Compound; Symmetry; System; Theory; Remark; Result; measured
Cu4TiS4 (copper titanium sulfide); #121; -; MACE-MPA-0 (machine-learned potential); -; heat of formation -0.61 eV atom⁻¹; -
Ta-Ir-Co compound TaIrCo2; #123; -; MS2; -; "density of states within about 0.2 eV of the Fermi energy 0.482 states/eV per atom; Fermi velocity averaged over the Fermi surface 3.803 10⁵ m/s"; -
InGa5N6; Cm; +2% uniaxial strain along [100]; PBE0@PBE; -; computed band gap 2.97 eV; -
Ni3Fe; R-3m; -2% uniaxial strain along [11-20]; MACE-MPA-0 (machine-learned potential); -; "strain energy 3.522 meV per atom; uniaxial stress σ (positive in tension) -5.279 GPa"; -
AuTlI4; P21/c; +1.5% biaxial strain in the (001) plane; rev-vdW-DF2; -; maximum distance from I to its first-shell neighbors 2.699 Å; -
Sr2TiNbO6 (strontium titanium niobium oxide); #123; +3% (001) biaxial strain; MACE-MPA-0 (machine-learned potential); without LO-TO splitting; highest phonon wavenumber at q = 0 (without LO–TO splitting) 609 cm⁻¹; -
ScAlO3 (scandium aluminum oxide); #155; uniaxial strain ∥ [0001]: -2.4%; DFT-PBE; -; "hole eff. mass (directional harmonic avg.) 1.128 m₀; strain energy 4.925 meV per atom; uniaxial stress σ (positive in tension) -6.147 GPa"; -
NiZnTe3O8; #5; -; PBE+U; -; magnetic moment per atom 0.00 μB/atom; -
Ga2PN; #115; -; DFT-PBE; -; "lattice parameter along the a axis 3.568 Å; cell length c 5.019 Å; ρ_calc 4.794 g/cm3; mean nearest-neighbour (NN) spacing 2.128 Å; shortest Ga–neighbor distance in the first coordination shell 2.068 Å; maximum distance from Ga to its first-shell neighbors 2.307 Å"; -
InCu2; P6/mmm; -; DFT (LDA); -; volume per atom 14.0 Å^3/atom; -
Mn2SbBr; #160; -; rev-vdW-DF2; -; "density of states within about 0.2 eV of the Fermi energy 0.526 states/eV per atom; Fermi velocity averaged over the Fermi surface 2.419 10⁵ m/s; max. atomic spin moment ms 3.015 μ_B"; -
ordered CdSe0.5Te0.5; #160; -; DFT-HSE06; -; computed lowest direct bandgap 0.941 eV; -
TiNbS4 (titanium niobium sulfide); #88; -; DFT-PBEsol; -; volume per atom 18.3 Å^3/atom; -
Ba2FeTaO6 (barium iron tantalum oxide); #123; -; DFT-PBEsol; -; heat of formation -2.66 eV atom⁻¹; -
HfSiO4; #113; at 10 GPa; DFT-PBEsol; -; hole eff. mass (directional harmonic avg.) 2.109 m₀; -
ordered SrHf0.5Ti0.5O3; #25; -; DFT-PBE; -; CBM effective mass 1.51 m₀; -
Mg3ZnO4; Cmmm; +2.4% biaxial strain in the (001) plane; AM05; -; volume per atom 10.0 Å^3/atom; -
EuNdCuS3 (europium neodymium copper sulfide); #62; -; PBE+U; -; volume per atom 21.8 Å^3/atom; -
B20 CoSi; -; +3% shear deformation between [001] and [110]; MACE-MPA-0+D3(BJ) (machine-learned potential); without LO-TO splitting; highest phonon wavenumber at q = 0 (without LO–TO splitting) 449 cm⁻¹; unstrained CoSi (P213): highest zone-centre phonon 420 cm⁻¹ (single crystal, infrared reflectivity)
WReS4 (tungsten rhenium sulfide); -; sheet; DFT (LDA); -; vacuum work function 4.55 eV; -
TaWMo2P4 (tantalum tungsten molybdenum phosphide); #25; +1.6% (001) biaxial strain; DFT-PBE; -; "density of states within about 0.2 eV of the Fermi energy 0.394 states/eV per atom; strain energy 10.12 meV per atom; average of the two in-plane principal stresses (tension taken as positive) 6.759 GPa"; -
In3ScO6 (indium scandium oxide); #146; -; SevenNet-l3i5 (machine-learned potential); -; heat of formation -2.04 eV atom⁻¹; -
Mn2CoNiSb2 (manganese cobalt nickel antimonide); #160; at 6 GPa; DFT-PBE; -; magnetic moment per atom 1.17 μB/atom; -
NiO2 (nickel oxide); -; sheet, strained +3% along both in-plane axes; PW91; -; "strain energy 20.75 meV per atom; mean in-plane stress (σxx + σyy)/2 (negative in compression) 4.742 N/m"; -
ordered Mg0.5Cd0.5Se; #156; -; SevenNet-l3i5 (machine-learned potential); -; volume per atom 28.5 Å^3/atom; -
Au-Zr compound AuZr2; #139; -; PET-OMat-S (machine-learned potential); without LO-TO splitting; highest phonon wavenumber at q = 0 (without LO–TO splitting) 199 cm⁻¹; -
LiO (lithium oxide); #189; -; DFT-PBEsol; -; hole eff. mass (directional harmonic avg.) 1.440 m₀; -
Nb-W compound NbW2; #139; -1.6% (001) biaxial strain; PET-MAD-S 1.6 (machine-learned potential); -; volume per atom 16.3 Å^3/atom; -
GaSc3O6 (gallium scandium oxide); #146; +2% (0001) biaxial strain; DFT-r2SCAN; -; volume per atom 11.5 Å^3/atom; -
AsNbO4; #31; uniaxial strain ∥ [001]: +1.2%; HSE06@PBE; -; computed lowest direct bandgap 4.131 eV; -
fcc Pd; -; -; LAK; -; "density of states within about 0.2 eV of the Fermi energy 2.193 states/eV per atom; Fermi velocity averaged over the Fermi surface 2.591 10⁵ m/s; isotropic shear modulus μ (Hill approximation) 26.11 GPa; Young's modulus E in the Hill approximation 73.41 GPa; elastic modulus C11 145.1 GPa; elastic modulus C12 122.9 GPa"; shear modulus 43 GPa (polycrystal), Young's modulus 117 GPa (cold worked), C11 227 GPa (cubic, single crystal, 298 K, adiabatic), C12 176 GPa (single crystal, 300 K)
ordered W0.5Mo0.5Te0.5Se1.5; #1; uniaxial strain ∥ [001]: +2%; GLLB-SC; -; hole eff. mass (directional harmonic avg.) 1.063 m₀; -